Calculated properties

monoclinic antimony trisulfide (Sb2S3) (space group C2/m, monoclinic) / PBE+D3(BJ) / mean atomic volume 23.8 Å^3/atom [expt.: Sb2S3 (Pnma): volume 24.22 Å³/atom (128 K, diffraction)]
monoclinic TaWMo2 (space group P2/m, monoclinic) / DFT-PBE (remark: without LO-TO splitting) / highest-frequency Γ mode without LO–TO splitting 234 cm⁻¹
WS2 (space group P63/mmc), +4.5% biaxial strain in the (0001) plane, other dimensions held / GFN1-xTB (tight binding) / calculated energy band gap 0.94 eV [expt.: unstrained WS2 (P63/mmc): band gap 1.38 eV]
ZnSiO3 (space group Ibam), +3% biaxial strain in the (001) plane / HSE06@PBE / calculated energy band gap 5.32 eV
SiO2 (space group C2/c), +1.6% biaxial strain in the (010) plane, other dimensions held / AM05 / electron effective mass 0.57 mₑ [expt.: SiO2 (amorphous): electron mass 0.5 m_e (film, tunnelling effective mass, thermally grown thin oxide, Fowler-Nordheim tunnelling)]
tetragonal LaLuSc2O6 (space group P4/mmm, tetragonal) / MACE-MPA-0 (machine-learned potential) / E_f -3.28 eV per atom
L10 iron platinum (space group P4/mmm, tetragonal) / PET-OMat-S (machine-learned potential) / mean atomic volume 14.0 Å^3/atom [expt.: volume 13.70 Å³/atom (diffraction)]
orthorhombic HfZr2VN4 (space group Pmm2, orthorhombic), ferromagnetically ordered / DFT (r2SCAN) / electronic DOS in a window of about ±0.4 eV centered on the Fermi energy 0.328 states/eV per atom / spin polarisation near the Fermi level 13.91 % / maximum site-projected spin moment 2.075 μB
tetragonal gadolinium oxybromide (GdOBr) (space group P4/nmm, tetragonal), biaxially strained by -3% in the (001) plane / TPSS / maximum site-projected spin moment 6.694 μB
Ag3Sn (space group Pm-3m), on the lattice of Pt3Sn / DFT-PBE / wavenumber of the lowest-lying optical phonon at the Brillouin zone centre (negative if imaginary) 118.2 cm⁻¹
triclinic Sn2SiGeO8 (space group P1, triclinic), biaxially strained by +1.6% in the (010) plane / PBE0 / calculated energy band gap 4.97 eV
Bi2Sb4Se6Te3, isolated sheet / GLLB-SC / orientationally averaged effective hole mass (harmonic average) 0.964 mₑ